Q: What does GFN1-xTB (tight binding) give for SiC in P6̄m2, No. 187 (under uniaxial strain of -1% in the [112̄0] direction)?
A: The volume is 15.9 Å3/atom.
When unstrained SiC (R3m) is measured, the volume is 10.33 Å³/atom (diffraction).